Formula & Space group & System & Method & Remark & Result & experiment \\
\hline
trigonal V3Ti2S4Se6 & #156 & at the lattice parameters of Ti2Sn3S4Se6 & HSE03 & - & largest single-site spin moment (m_max) 1.757 μ_B & - \\
tetragonal Cd5Se4Te & #87 & - & SevenNet-l3i5 (machine-learned potential) & - & B0 60 GPa & - \\
α-PbO2 & Pbcn & - & DFT-PBEsol & without LO-TO splitting & top zone-centre optical mode 597 cm⁻¹ & PbO2 (P42/mnm): highest zone-centre phonon = 653 cm⁻¹ (Raman) \\
trigonal Sn2ZrS2Se4 & #164 & - & DFT (LDA) & - & E_form -0.74 eV per atom & - \\
orthorhombic SnSrBaO4 & #63 & - & rigid-ion Morse (force field) & - & lowest zone-center optical phonon frequency (negative if imaginary) 79.62 cm⁻¹ & - \\
rhombohedral BiAlZn2O6 & #146 & ε_biax = -3% in the (11-20) plane & DFT-PBEsol & doubtful & static εr 15.6 & - \\
hexagonal Al2C & #194 & - & rVV10 & without LO-TO splitting & top zone-centre optical mode 635 cm⁻¹ & - \\
tetragonal BaFr2Cl4 & #139 & at the lattice parameters of Fr2PbCl4 & PET-MAD-S 1.6 (machine-learned potential) & - & lowest zone-center optical phonon frequency (negative if imaginary) -49.83 cm⁻¹ & - \\
orthorhombic Ga2AgCaSi & #44 & at the lattice parameters of CaCuGa2Si & DFT-r2SCAN & doubtful: two programs disagree under PBEsol & mean nearest-neighbor separation 2.553 Å & - \\
orthorhombic Li2MgSiSe4 & #31 & - & DFT-r2SCAN & doubtful & effective mass of electrons 0.29 mₑ & - \\
tetragonal GaSr5 & #123 & at the lattice parameters of Ca5Ga & DFT-PBEsol & - & product of resistivity and electron mean free path along the c direction 93.15 10⁻¹⁶ Ω m² & - \\
HgZn3SeTe3 & Pmm2 & - & r²SCAN+D3(BJ)-ATM & - & volume per atom 28.1 A^3/atom & - \\
orthorhombic CN & #58 & ε_biax = -3% in the (010) plane & DFT-r2SCAN & without LO-TO splitting & top zone-centre optical mode 1442 cm⁻¹ & unstrained CN (Pbca): highest zone-centre phonon = 2340 cm⁻¹ (20 K, Raman spectroscopy) \\
orthorhombic GaAlN2 & #31 & - & DFT-HSE06 & - & computed lowest direct bandgap 4.278 eV & - \\
tetragonal SnScMg2 & #123 & P = 4 GPa & LAK & - & volume per atom 20.9 A^3/atom & - \\
AlBP2 & P-4m2 & +1% biaxial strain in the (001) plane & DFT-PBEsol & - & elastic strain energy 1.964 meV per atom; average in-plane stress (tensile positive) 2.020 GPa & - \\